Relaxed structures from a DFT study of La on Nb's site in Nb2O5 (C2/c)

They can include metastable forms and reference structures, such as a clean host or a free molecule. Learned potentials proposed many of the starting structures, and made any amorphous part.

A periodic cell (LaNb47O120, charge +3, atomic moments summing to 0.9 μB), relaxed in r2SCAN with forces of up to 0.40 eV/Å left:
168
Lattice="-12.7944 0 -0.0595 -3.5454 7.3394 -10.813 -3.5454 -7.3394 -10.813" pbc="T T T"
O -6.838 -1.016 -20.056
O -10.188 -0.345 -19.664
O -12.735 0.307 -19.18
O -15.63 -0.278 -18.769
O -11.746 -2.072 -18.297
O -18.165 0.411 -18.243
Nb -9.958 -1.185 -17.613
O -8.149 -0.409 -17.612
Nb -16.341 1.293 -17.628
Nb -12.76 1.32 -17.644
O -14.548 2.011 -17.615
Nb -6.365 -0.913 -17.287
O -17.39 -2.051 -16.953
O -10.955 0.374 -16.98
O -17.354 2.837 -16.951
O -7.097 -2.703 -16.468
O -13.486 -0.266 -16.544
O -7.068 2.179 -16.381
O -9.933 -2.149 -16.071
O -16.354 0.271 -16.092
O -9.923 2.728 -16.094
O -12.425 -2.769 -15.594
O -12.448 2.087 -15.608
O -6.079 -0.33 -15.456
Nb -13.426 -1.208 -14.998
O -8.848 -4.398 -14.885
Nb -10.63 -3.695 -14.894
Nb -7.057 -3.638 -14.911
O -15.206 -2.013 -14.895
Nb -16.961 -1.271 -14.888
O -8.841 0.464 -14.887
Nb -10.622 1.202 -14.945
O -15.25 2.913 -14.923
Nb -13.455 3.633 -14.937
Nb -17.017 3.653 -14.908
Nb -7.122 1.327 -14.771
O -11.657 -0.339 -14.277
O -11.664 4.53 -14.261
O -5.272 -2.789 -14.192
O -5.25 2.119 -14.171
O -14.2 0.3 -13.831
O -14.198 5.156 -13.783
O -7.783 -2.132 -13.737
O -7.82 2.786 -13.689
O -17.106 -5.127 -13.469
O -14.358 -4.714 -13.417
O -10.614 -2.681 -13.375
O -17.008 -0.251 -13.385
O -10.622 2.169 -13.396
O -16.997 4.673 -13.384
O -13.128 -2.021 -12.97
O -13.151 2.779 -12.9
O -6.777 -4.527 -12.796
O -6.738 0.378 -12.818
O -6.778 5.301 -12.845
Nb -7.88 -6.084 -12.268
Nb -14.137 1.222 -12.268
Nb -11.423 -6.03 -12.164
O -9.621 -5.309 -12.244
O -16.058 -2.784 -12.249
Nb -7.731 -1.173 -12.187
Nb -11.278 -1.139 -12.223
O -9.516 -0.419 -12.167
Nb -4.925 1.295 -12.157
O -15.926 1.964 -12.173
Nb -11.341 3.678 -12.216
O -9.567 4.463 -12.198
Nb -14.169 6.083 -12.207
Nb -4.953 6.198 -12.187
O -14.876 -5.177 -12.134
Nb -4.983 -3.73 -12.146
Nb -7.782 3.805 -12.125
Nb -14.23 -3.219 -12.034
O -12.351 0.377 -11.58
O -12.358 5.205 -11.611
O -12.449 -4.503 -11.478
O -5.993 -2.182 -11.482
O -5.981 2.816 -11.509
O -14.828 -0.413 -11.112
O -14.882 4.546 -11.068
O -8.558 -2.681 -11.042
O -8.517 2.192 -11.021
O -8.482 7.104 -11.038
O -11.304 -7.029 -10.65
O -11.447 -2.149 -10.709
O -11.362 2.709 -10.664
O -5.034 5.177 -10.677
O -4.682 -4.855 -10.632
O -4.937 0.269 -10.635
O -13.745 6.871 -10.29
O -7.589 -5.153 -10.157
O -13.884 2.006 -10.206
O -14.039 -2.936 -10.117
O -7.456 -0.349 -10.138
O -7.504 4.541 -10.14
La -15.076 -6.008 -9.871
Nb -6.053 -6.003 -9.554
Nb -14.835 3.509 -9.559
O -10.298 5.339 -9.565
O -10.276 -4.426 -9.465
Nb -12.054 -3.732 -9.482
Nb -5.655 -1.225 -9.459
O -10.259 0.446 -9.473
Nb -12.017 1.173 -9.5
Nb -8.472 1.206 -9.502
Nb -5.676 3.64 -9.476
Nb -12.118 6.116 -9.51
Nb -8.572 6.082 -9.496
Nb -8.601 -3.474 -9.411
O -3.888 -1.98 -9.436
Nb -14.952 -1.118 -9.421
O -3.884 2.956 -9.45
O -13.092 -0.365 -8.872
O -13.048 -5.213 -8.808
O -6.713 -2.779 -8.817
O -6.705 2.103 -8.813
O -13.167 4.546 -8.85
O -2.886 5.377 -8.39
O -2.982 -4.502 -8.267
O -9.3 -2.035 -8.341
O -2.852 0.384 -8.342
O -9.238 2.704 -8.291
O -5.668 -5.151 -7.997
O -12.067 -2.667 -7.98
O -12.12 2.191 -7.992
O -5.663 -0.259 -7.917
O -5.655 4.641 -7.948
O -8.202 -4.479 -7.475
O -14.599 -2.038 -7.47
O -14.659 2.894 -7.492
O -8.192 0.384 -7.413
Nb -6.384 -3.566 -6.784
Nb -12.795 -1.178 -6.812
O -11.012 -0.379 -6.76
Nb -6.419 1.268 -6.753
O -4.625 2.029 -6.774
Nb -9.233 3.719 -6.781
Nb -12.812 3.767 -6.824
O -11.018 4.457 -6.826
Nb -2.818 -3.603 -6.736
O -4.615 -2.86 -6.7
Nb -9.255 -1.099 -6.72
Nb -2.863 1.341 -6.717
O -13.818 0.396 -6.177
O -7.417 -2.055 -6.12
O -7.43 2.816 -6.106
O -9.936 -2.704 -5.657
O -3.531 -0.267 -5.648
O -9.978 2.256 -5.502
O -12.78 -2.136 -5.266
O -12.794 2.744 -5.307
O -6.396 0.298 -5.217
O -2.535 2.117 -4.763
O -2.492 -2.784 -4.672
O -8.924 -0.334 -4.747
Nb -13.49 1.183 -4.179
O -5.3 -1.984 -4.05
Nb -3.516 -1.249 -4.098
Nb -7.07 -1.265 -4.047
O -11.719 0.477 -4.027
Nb -9.906 1.165 -4.035
O -1.733 -0.331 -3.407
O -8.203 2.163 -3.389
O -4.286 0.318 -2.994
O -7.102 -0.242 -2.55
O -9.591 0.323 -2.056
O -12.405 -0.412 -1.206
O -2.441 0.394 -0.714

A periodic cell (LaNb19O50, charge +4), relaxed in HSE06 with forces of up to 0.23 eV/Å left:
70
Lattice="6.3972 -7.3394 0.0298 -7.8231 -2.4465 5.3619 -4.9713 -7.3394 -5.4214" pbc="T T T"
Nb -1.039 -13.388 -4.096
Nb -3.572 -10.954 -4.118
O -4.086 -8.16 -4.132
O -1.709 -10.16 -3.407
O -1.77 -14.987 -3.303
O -4.09 -9.136 -3.157
O 1.902 -11.871 -2.729
O -0.771 -12.503 -2.598
O -7.142 -10.011 -2.589
O -0.815 -7.605 -2.551
O -3.288 -11.694 -2.153
O 3.184 -9.443 -1.995
O -3.316 -6.934 -1.884
O -4.902 -14.885 -1.371
O -6.157 -12.593 -1.386
Nb -1.392 -10.873 -1.378
Nb 2.117 -6.143 -1.37
Nb -4.362 -12.941 -1.261
Nb 2.189 -10.936 -1.283
Nb -7.894 -8.501 -1.318
O -6.033 -7.95 -1.345
Nb -1.444 -6.057 -1.35
O 0.37 -5.465 -1.278
O 0.345 -10.271 -1.21
Nb -4.207 -8.325 -1.134
O -8.875 -12.011 -0.686
O -2.454 -9.393 -0.705
O -2.464 -4.538 -0.665
O -2.464 -14.357 -0.604
O 3.935 -7.024 -0.644
O 1.425 -2.81 -0.266
O -4.886 -10.214 -0.232
O -4.941 -5.166 -0.114
O -1.61 -11.955 0.044
O 1.477 -7.569 -0.015
O -7.592 -14.638 0.148
O -8.081 -9.567 0.134
O -1.473 -7.058 0.157
O -1.458 -2.176 0.152
O -4.173 -12.789 0.652
O -10.59 -10.362 0.721
O -3.995 -7.714 0.685
O 2.404 -5.223 0.706
O -3.957 -2.776 0.735
La -11.338 -8.074 0.928
Nb -2.079 -8.576 1.333
Nb -8.4 -6.13 1.311
O -6.725 -11.706 1.394
Nb -8.459 -11.094 1.369
Nb -4.918 -10.948 1.388
O -0.331 -9.242 1.447
Nb 1.474 -8.641 1.418
O -6.684 -6.823 1.378
Nb -4.912 -6.07 1.383
O -0.332 -4.289 1.427
Nb -2.164 -3.686 1.397
O -3.193 -10.092 1.973
O -9.413 -7.556 2.072
O -3.182 -5.223 2.077
O -5.741 -9.51 2.458
O -5.727 -4.601 2.468
O -8.529 -5.038 2.737
O -2.224 -7.556 2.789
O 0.641 -7.086 2.828
O -4.654 -2.137 3.398
O -4.667 -7.044 3.466
Nb -2.849 -11.003 4.044
Nb -5.69 -3.677 3.971
O -1.043 -10.297 4.113
Nb -2.909 -6.173 4.096

A periodic cell (LaNb19O50, charge +3, net moment 1 μB), relaxed in HSE06 with forces of up to 0.12 eV/Å left:
70
Lattice="6.3972 -7.3394 0.0298 -7.8231 -2.4465 5.3619 -4.9713 -7.3394 -5.4214" pbc="T T T"
Nb -3.6 -10.815 -4.154
Nb -1.102 -13.31 -4.127
O -4.548 -8.766 -3.842
O -1.833 -10.055 -3.403
O -1.765 -14.935 -3.348
O 1.964 -11.86 -2.781
O -4.348 -9.444 -2.753
O -0.763 -12.438 -2.628
O -7.088 -9.976 -2.641
O -0.79 -7.577 -2.594
O -3.275 -11.794 -2.18
O 3.153 -9.418 -2.004
O -3.31 -6.986 -1.977
O -6.042 -12.665 -1.363
Nb -1.432 -10.866 -1.383
Nb -7.858 -8.484 -1.366
O -6.012 -7.822 -1.39
Nb -1.472 -6.057 -1.369
Nb 2.102 -6.088 -1.379
O -4.866 -14.992 -1.273
Nb 2.159 -10.944 -1.314
O 0.325 -10.278 -1.256
O 0.332 -5.449 -1.324
Nb -4.229 -13.057 -1.215
Nb -4.254 -8.229 -0.971
O -8.766 -12.053 -0.746
O -2.477 -9.38 -0.68
O -2.479 -4.539 -0.693
O -2.447 -14.317 -0.633
O 3.914 -6.997 -0.645
O 1.514 -2.852 -0.401
O -4.916 -10.077 -0.155
O -4.933 -5.159 -0.12
O -1.592 -11.937 0.039
O 1.463 -7.525 0.004
O -7.806 -9.493 0.093
O -1.489 -7.068 0.119
O -1.513 -2.169 0.09
O -7.572 -14.681 0.152
O -10.198 -10.289 0.469
O -4.096 -12.704 0.679
O 2.346 -5.13 0.692
O -3.955 -2.767 0.71
O -3.988 -7.647 0.784
La -11.463 -8.412 0.988
O -6.743 -11.698 1.306
Nb -8.529 -11.002 1.291
Nb -2.072 -8.613 1.344
Nb -8.463 -6.144 1.326
O -0.334 -4.242 1.331
Nb -5.002 -10.978 1.382
O -0.319 -9.269 1.432
Nb 1.484 -8.638 1.411
O -6.708 -6.773 1.392
Nb -2.172 -3.695 1.367
Nb -4.968 -5.955 1.461
O -3.175 -10.073 1.998
O -9.479 -7.577 2.016
O -3.121 -5.227 2.073
O -5.745 -9.514 2.495
O -5.659 -4.505 2.469
O -8.53 -5.025 2.744
O -2.162 -7.57 2.788
O 0.62 -7.21 2.89
O -4.645 -7.041 3.442
O -4.567 -2.126 3.363
Nb -2.882 -10.968 4.014
Nb -2.808 -6.178 4.089
Nb -5.676 -3.609 4.074
O -7.438 -2.926 4.232

A periodic cell (LaNb19O50, charge +2), relaxed in HSE06 with forces of up to 0.14 eV/Å left:
70
Lattice="6.3972 -7.3394 0.0298 -7.8231 -2.4465 5.3619 -4.9713 -7.3394 -5.4214" pbc="T T T"
Nb -0.753 -13.581 -4.078
Nb -3.519 -10.975 -4.082
O -5.603 -7.072 -3.95
O -1.714 -10.15 -3.351
O -1.948 -14.946 -3.278
O 2.034 -11.83 -2.759
O -4.216 -9.486 -2.836
O -0.719 -12.487 -2.562
O -7.168 -10.011 -2.578
O -0.761 -7.592 -2.551
O -3.245 -11.828 -2.084
O 3.206 -9.416 -1.99
O -3.258 -7.007 -1.93
Nb -1.239 -11.047 -1.446
Nb -7.888 -8.551 -1.375
Nb -4.303 -8.48 -1.362
Nb -1.478 -6.104 -1.35
O -5.986 -12.746 -1.3
Nb 2.253 -10.962 -1.274
O -6.107 -7.876 -1.325
O 0.368 -5.441 -1.309
Nb -4.167 -13.075 -1.193
O 0.418 -10.281 -1.204
Nb 2.115 -6.054 -1.247
O -8.779 -11.998 -0.704
O -2.379 -9.467 -0.686
O -2.771 -14.45 -0.591
O 3.935 -7.028 -0.603
O -2.439 -4.542 -0.631
O 1.42 -2.774 -0.201
O -4.876 -10.05 -0.103
O 1.46 -7.584 -0.059
O -4.898 -5.177 -0.107
O -1.548 -12.047 0.031
O -7.619 -14.537 0.143
O -7.848 -9.502 0.112
O -1.458 -2.225 0.13
O -1.419 -7.057 0.151
O -10.227 -10.329 0.528
O -4.087 -12.664 0.697
O -3.877 -7.7 0.717
O 2.43 -5.173 0.674
O -3.938 -2.777 0.743
La -11.458 -8.429 0.993
Nb -2.151 -8.777 1.075
O -6.753 -11.661 1.308
Nb -8.601 -11.022 1.329
Nb -5.05 -10.949 1.442
O -0.376 -9.275 1.358
Nb 1.464 -8.654 1.376
O -6.701 -6.801 1.36
Nb -4.891 -6.152 1.365
Nb -8.468 -6.15 1.366
O -0.326 -4.336 1.423
Nb -2.107 -3.741 1.397
O -3.115 -10.068 2.054
O -9.451 -7.578 2.081
O -3.061 -5.284 2.054
O -5.676 -9.503 2.593
O -5.578 -4.697 2.566
O 0.447 -7.153 2.744
O -8.498 -5.053 2.776
O -1.78 -7.635 2.926
O -4.485 -7.089 3.408
O -4.699 -2.135 3.386
O -0.524 -7.85 3.496
Nb -2.838 -10.982 4.078
Nb -2.859 -6.125 4.11
Nb -5.663 -3.683 4.05
O -7.421 -2.97 4.157

A periodic cell (LaNb19O50, charge +1, net moment 1 μB), relaxed in HSE06 with forces of up to 0.44 eV/Å left:
70
Lattice="6.3972 -7.3394 0.0298 -7.8231 -2.4465 5.3619 -4.9713 -7.3394 -5.4214" pbc="T T T"
Nb -3.541 -10.959 -4.084
Nb -0.803 -13.52 -4.031
O -5.657 -7.052 -3.947
O -1.728 -10.136 -3.379
O -1.943 -14.964 -3.296
O -4.223 -9.474 -2.877
O 2.004 -11.807 -2.826
O -0.779 -12.447 -2.556
O -7.145 -9.999 -2.626
O -0.772 -7.584 -2.599
O -3.275 -11.799 -2.084
O 3.18 -9.404 -1.986
O -3.27 -7.001 -1.974
O -4.913 -14.992 -1.573
Nb -1.333 -10.929 -1.384
Nb -7.856 -8.518 -1.391
Nb -4.241 -8.51 -1.358
Nb -1.489 -6.099 -1.389
O -5.99 -12.725 -1.337
Nb 2.219 -10.955 -1.327
O -6.073 -7.907 -1.323
O 0.34 -5.431 -1.32
O 0.388 -10.264 -1.214
Nb 2.105 -6.009 -1.246
Nb -4.17 -13.02 -1.084
O -8.802 -12.018 -0.775
O -2.43 -9.431 -0.713
O -2.463 -4.543 -0.691
O -2.637 -14.362 -0.605
O 3.913 -7.01 -0.641
O -4.932 -5.175 -0.168
O 1.406 -2.762 -0.211
O -4.898 -10.097 -0.132
O 1.437 -7.578 -0.05
O -7.645 -14.53 0.104
O -1.574 -11.986 0.062
O -7.846 -9.515 0.069
O -1.453 -7.06 0.11
O -1.465 -2.207 0.106
O -10.215 -10.332 0.491
O -3.952 -7.694 0.659
O 2.406 -5.178 0.674
O -3.94 -2.805 0.683
O -4.086 -12.64 0.759
La -11.499 -8.504 1.004
O -6.756 -11.672 1.306
Nb -8.589 -11.035 1.289
Nb 1.472 -8.7 1.341
Nb -2.166 -8.62 1.286
O -6.707 -6.796 1.343
Nb -4.902 -6.129 1.317
O -0.367 -9.226 1.399
Nb -8.458 -6.138 1.371
O -0.335 -4.351 1.385
Nb -2.11 -3.718 1.353
Nb -5.062 -10.886 1.469
O -3.155 -10.089 2.036
O -9.461 -7.573 2.046
O -3.123 -5.23 1.991
O -5.631 -4.653 2.505
O -5.718 -9.467 2.573
O -2.186 -7.57 2.757
O 0.588 -7.135 2.768
O -8.503 -5.044 2.791
O -4.659 -2.155 3.345
O -4.64 -7.019 3.42
Nb -2.842 -6.163 4.045
Nb -5.649 -3.685 4.016
Nb -2.836 -10.934 4.065
O -1.018 -10.261 4.176

A periodic cell (LaNb19O50), relaxed in HSE06 with forces of up to 0.28 eV/Å left:
70
Lattice="6.3972 -7.3394 0.0298 -7.8231 -2.4465 5.3619 -4.9713 -7.3394 -5.4214" pbc="T T T"
Nb -3.541 -10.982 -4.084
Nb -0.792 -13.523 -4.032
O -5.637 -7.041 -3.976
O -1.727 -10.136 -3.387
O -1.893 -14.963 -3.281
O -4.217 -9.495 -2.87
O 2.018 -11.808 -2.796
O -0.746 -12.447 -2.556
O -7.121 -9.993 -2.626
O -0.766 -7.594 -2.591
O -3.254 -11.854 -2.118
O 3.18 -9.413 -1.985
O -3.261 -7.002 -1.975
O -6.047 -12.631 -1.378
Nb -1.349 -10.944 -1.394
Nb -7.85 -8.49 -1.36
Nb -4.229 -8.508 -1.365
Nb -1.495 -6.089 -1.389
O -4.948 -14.987 -1.297
Nb 2.196 -10.942 -1.304
O -6.047 -7.906 -1.316
Nb 2.113 -6.034 -1.262
O 0.339 -5.45 -1.324
Nb -4.249 -13.08 -1.166
O 0.371 -10.26 -1.23
O -8.812 -12.026 -0.774
O -2.436 -9.435 -0.714
O -2.469 -4.543 -0.685
O -2.498 -14.339 -0.599
O 3.915 -7.015 -0.65
O 1.412 -2.761 -0.203
O -4.895 -10.1 -0.125
O -4.942 -5.16 -0.149
O 1.434 -7.552 0.007
O -7.649 -14.516 0.102
O -1.559 -11.958 0.077
O -7.829 -9.525 0.085
O -1.455 -7.069 0.104
O -1.469 -2.21 0.099
O -10.217 -10.327 0.502
O -4.097 -12.699 0.711
O -3.958 -7.691 0.654
O 2.425 -5.178 0.663
O -3.957 -2.762 0.717
La -11.49 -8.456 0.95
O -6.751 -11.683 1.305
Nb -8.589 -11.03 1.289
Nb -2.158 -8.62 1.284
Nb -8.464 -6.149 1.342
Nb -4.9 -6.134 1.327
Nb -5.041 -10.939 1.443
O -0.371 -9.244 1.41
Nb 1.45 -8.649 1.423
O -6.705 -6.793 1.353
O -0.342 -4.345 1.367
Nb -2.124 -3.698 1.361
O -3.159 -10.097 2.023
O -9.449 -7.585 2.043
O -3.137 -5.222 1.991
O -5.634 -4.654 2.517
O -5.71 -9.511 2.582
O -2.208 -7.566 2.74
O -8.527 -5.049 2.767
O 0.575 -7.191 2.878
O -4.652 -7.031 3.407
O -4.626 -2.164 3.373
Nb -2.825 -6.158 4.039
Nb -5.639 -3.685 4.026
Nb -2.835 -10.944 4.053
O -7.42 -2.951 4.131

A periodic cell (LaNb19O50, charge -1, net moment 1 μB), relaxed in HSE06 with forces of up to 0.14 eV/Å left:
70
Lattice="6.3972 -7.3394 0.0298 -7.8231 -2.4465 5.3619 -4.9713 -7.3394 -5.4214" pbc="T T T"
Nb -3.532 -11.017 -4.064
Nb -0.804 -13.502 -4.046
O -5.691 -7.096 -4.016
O -1.7 -10.147 -3.414
O -1.856 -15.004 -3.325
O -4.194 -9.489 -2.867
O 2.026 -11.777 -2.792
O -7.119 -10.008 -2.629
O -0.761 -7.604 -2.59
O -0.72 -12.483 -2.543
O -3.216 -11.859 -2.101
O 3.185 -9.41 -1.99
O -3.244 -7.012 -1.928
O -6.074 -12.597 -1.411
Nb -1.402 -10.98 -1.395
Nb -7.841 -8.501 -1.375
Nb -1.469 -6.081 -1.37
Nb -4.298 -13.257 -1.257
Nb 2.164 -10.919 -1.294
O 0.347 -10.274 -1.257
Nb -4.226 -8.526 -1.347
O -6.029 -7.911 -1.323
Nb 2.141 -6.058 -1.327
O 0.353 -5.466 -1.332
O -4.992 -14.938 -0.958
O -8.8 -12.008 -0.799
O -2.426 -9.439 -0.699
O 3.921 -7.012 -0.693
O -2.46 -4.55 -0.69
O -2.431 -14.333 -0.64
O -4.934 -5.16 -0.152
O 1.452 -2.773 -0.176
O -4.888 -10.083 -0.128
O 1.456 -7.619 -0.097
O -7.717 -14.49 0.111
O -1.505 -11.944 0.102
O -7.815 -9.532 0.074
O -1.438 -7.072 0.119
O -1.472 -2.213 0.087
O -10.181 -10.358 0.497
O -4.034 -12.665 0.663
O -3.947 -7.69 0.673
O 2.399 -5.225 0.653
O -3.943 -2.773 0.722
La -11.506 -8.543 1.059
O -6.722 -11.691 1.286
Nb -8.561 -11.047 1.293
Nb -2.143 -8.613 1.296
O -6.716 -6.785 1.341
Nb -8.493 -6.146 1.325
Nb -4.918 -6.141 1.327
O -0.347 -4.327 1.349
Nb -4.985 -11.009 1.391
O -0.355 -9.223 1.426
Nb 1.457 -8.605 1.386
Nb -2.141 -3.705 1.35
O -3.141 -10.109 2.007
O -3.135 -5.235 1.984
O -9.431 -7.593 2.054
O -5.681 -9.527 2.542
O 0.726 -6.949 2.516
O -5.623 -4.653 2.515
O -2.19 -7.581 2.765
O -8.531 -5.065 2.761
O -4.654 -7.028 3.378
O -4.643 -2.132 3.374
Nb -2.832 -10.949 4.045
Nb -2.8 -6.137 4.032
Nb -5.62 -3.676 4.025
O -7.411 -2.983 4.123

A periodic cell (LaNb19O50, charge -2), relaxed in HSE06 with forces of up to 0.15 eV/Å left:
70
Lattice="6.3972 -7.3394 0.0298 -7.8231 -2.4465 5.3619 -4.9713 -7.3394 -5.4214" pbc="T T T"
Nb -0.828 -13.49 -4.058
O -5.753 -7.142 -4.057
La -3.709 -6.225 -4.128
Nb -3.531 -11.032 -4.042
O -1.69 -10.142 -3.425
O -1.846 -15.022 -3.33
O -4.18 -9.447 -2.863
O 2.043 -11.766 -2.761
O -7.123 -10.013 -2.613
O -0.773 -7.597 -2.59
O -0.713 -12.497 -2.543
O -3.196 -11.818 -2.061
O 3.179 -9.397 -1.986
O -3.232 -7.019 -1.829
O -6.078 -12.65 -1.458
Nb -4.317 -13.454 -1.422
Nb -1.45 -11.011 -1.384
Nb -7.829 -8.506 -1.383
Nb 2.147 -6.085 -1.366
Nb 2.125 -10.887 -1.267
O 0.328 -10.266 -1.286
Nb -4.231 -8.552 -1.305
O -6.023 -7.897 -1.32
Nb -1.459 -6.067 -1.332
O 0.358 -5.467 -1.323
O -8.787 -11.99 -0.806
O -2.413 -14.33 -0.685
O -2.426 -9.441 -0.67
O 3.913 -7.004 -0.709
O -2.45 -4.547 -0.675
O -4.984 -14.894 -0.624
O 1.468 -7.659 -0.178
O -4.9 -10.077 -0.131
O -4.933 -5.144 -0.133
O 1.462 -2.759 -0.14
O -7.763 -14.477 0.114
O -1.442 -11.941 0.126
O -7.805 -9.526 0.076
O -1.476 -2.21 0.084
O -1.419 -7.066 0.155
O -10.153 -10.368 0.488
O 2.384 -5.226 0.648
O -3.959 -12.597 0.672
O -3.949 -7.689 0.71
O -3.941 -2.757 0.738
O -6.709 -11.707 1.277
Nb -8.539 -11.055 1.301
Nb -2.14 -8.616 1.312
O -6.744 -6.776 1.324
Nb -8.551 -6.133 1.318
Nb -4.954 -6.149 1.338
Nb -4.946 -11.077 1.357
O -0.356 -9.241 1.415
Nb 1.428 -8.532 1.377
O -0.36 -4.291 1.354
Nb -2.174 -3.7 1.355
O -3.14 -10.112 2.012
O -3.139 -5.238 1.985
O -9.431 -7.592 2.076
O 0.75 -6.921 2.38
O -5.675 -9.522 2.509
O -5.622 -4.664 2.537
O -2.167 -7.606 2.794
O -8.533 -5.07 2.769
O -4.655 -7.029 3.362
O -4.664 -2.117 3.38
Nb -2.838 -10.95 4.048
Nb -2.804 -6.129 4.03
Nb -5.618 -3.66 4.035
O -7.415 -2.983 4.118

A periodic cell (LaNb19O50, charge -1, net moment 1 μB), relaxed in HSE06 with forces of up to 0.21 eV/Å left:
70
Lattice="6.3972 -7.3394 0.0298 -7.8231 -2.4465 5.3619 -4.9713 -7.3394 -5.4214" pbc="T T T"
Nb -3.536 -11.047 -4.07
Nb -0.803 -13.525 -4.012
O -5.614 -6.977 -4.022
O -1.705 -10.177 -3.399
O -1.823 -15.054 -3.319
O -4.212 -9.475 -2.877
O 2.044 -11.825 -2.772
O -7.147 -10.054 -2.587
O -0.753 -7.622 -2.612
O -0.787 -12.514 -2.494
O -3.268 -11.808 -2.061
O 3.228 -9.433 -1.974
O -3.23 -7.011 -1.953
O -5.997 -12.462 -1.47
Nb -4.137 -13.371 -1.422
Nb -1.374 -10.964 -1.39
Nb -7.811 -8.59 -1.403
Nb -4.223 -8.515 -1.371
Nb -1.448 -6.098 -1.376
Nb 2.194 -10.934 -1.295
O 0.367 -10.276 -1.271
O -6.056 -7.901 -1.346
Nb 2.163 -6.073 -1.334
O 0.366 -5.487 -1.348
O -8.725 -12.019 -0.817
O -2.425 -9.437 -0.706
O 3.939 -7.013 -0.66
O -2.433 -4.551 -0.671
O -2.658 -14.462 -0.63
O -5.672 -14.279 -0.606
O 1.471 -2.807 -0.186
O -4.887 -10.05 -0.124
O 1.471 -7.661 -0.13
O -4.9 -5.159 -0.129
O -1.471 -11.974 0.084
O -7.796 -9.55 0.084
O -1.425 -7.079 0.118
O -1.452 -2.189 0.125
O -8.029 -14.433 0.189
O -10.157 -10.392 0.5
O -3.923 -12.588 0.706
O -3.934 -7.694 0.667
O 2.314 -5.278 0.703
O -3.933 -2.783 0.739
La -11.395 -8.494 0.999
O -6.696 -11.719 1.286
Nb -8.533 -11.099 1.289
Nb -2.152 -8.628 1.285
O -6.732 -6.775 1.288
Nb -4.929 -6.165 1.336
O -0.366 -4.321 1.349
Nb -2.168 -3.746 1.349
Nb -4.939 -11.046 1.353
O -0.364 -9.249 1.382
Nb 1.436 -8.599 1.372
Nb -8.515 -6.082 1.365
O -3.115 -10.118 2.02
O -3.102 -5.267 2.002
O -9.417 -7.568 2.079
O 0.752 -7.014 2.519
O -5.605 -4.676 2.514
O -5.642 -9.549 2.559
O -2.179 -7.61 2.777
O -8.458 -5.065 2.823
O -4.63 -7.044 3.372
O -4.688 -2.137 3.401
Nb -5.595 -3.724 4.039
Nb -2.812 -10.94 4.085
Nb -2.713 -6.213 4.087
O -7.375 -2.961 4.148

A periodic cell (LaNb19O50, charge +3, net moment 1 μB), relaxed in DD-RSH-CAM with forces of up to 0.28 eV/Å left:
70
Lattice="6.3972 -7.3394 0.0298 -7.8231 -2.4465 5.3619 -4.9713 -7.3394 -5.4214" pbc="T T T"
Nb -1.11 -13.311 -4.131
Nb -3.595 -10.831 -4.143
O -4.568 -8.728 -3.821
O -1.829 -10.053 -3.397
O -1.776 -14.924 -3.338
O 1.977 -11.866 -2.762
O -4.327 -9.435 -2.768
O -7.106 -9.962 -2.66
O -0.78 -12.435 -2.648
O -0.819 -7.564 -2.623
O -3.286 -11.797 -2.182
O 3.154 -9.429 -2.009
O -3.311 -6.991 -1.96
O -6.04 -12.694 -1.351
Nb -1.435 -10.867 -1.392
Nb -7.865 -8.492 -1.37
O -6.014 -7.859 -1.371
Nb -1.473 -6.064 -1.368
Nb 2.108 -6.101 -1.373
O -4.86 -14.987 -1.269
Nb 2.164 -10.95 -1.308
O 0.323 -10.312 -1.26
O 0.336 -5.487 -1.32
Nb -4.233 -13.061 -1.215
Nb -4.253 -8.246 -0.979
O -8.758 -12.069 -0.74
O -2.471 -9.389 -0.676
O -2.477 -4.546 -0.691
O -2.453 -14.333 -0.62
O 3.916 -7.008 -0.639
O 1.525 -2.837 -0.36
O -4.9 -10.075 -0.136
O -4.917 -5.142 -0.094
O -1.607 -11.944 0.015
O 1.48 -7.522 0.021
O -7.6 -14.681 0.139
O -7.828 -9.504 0.073
O -1.497 -7.072 0.106
O -1.521 -2.174 0.072
O -10.198 -10.299 0.458
O -4.098 -12.698 0.668
O 2.343 -5.131 0.691
O -3.958 -2.755 0.704
O -3.986 -7.643 0.764
La -11.416 -8.393 1.003
O -6.743 -11.658 1.311
Nb -8.539 -11.002 1.284
Nb -2.076 -8.606 1.34
Nb -8.456 -6.129 1.315
O -0.343 -4.206 1.332
Nb -4.999 -10.975 1.388
O -0.32 -9.232 1.424
Nb 1.485 -8.634 1.416
O -6.703 -6.734 1.389
Nb -2.179 -3.683 1.36
Nb -4.952 -5.957 1.462
O -3.175 -10.056 2.003
O -9.462 -7.554 2.026
O -3.118 -5.213 2.073
O -5.728 -9.522 2.512
O -5.636 -4.531 2.5
O -8.542 -5.01 2.72
O -2.171 -7.558 2.769
O 0.633 -7.211 2.907
O -4.647 -7.056 3.441
O -4.577 -2.13 3.359
Nb -2.887 -10.977 4.006
Nb -2.812 -6.186 4.083
Nb -5.676 -3.612 4.075
O -7.438 -2.961 4.208
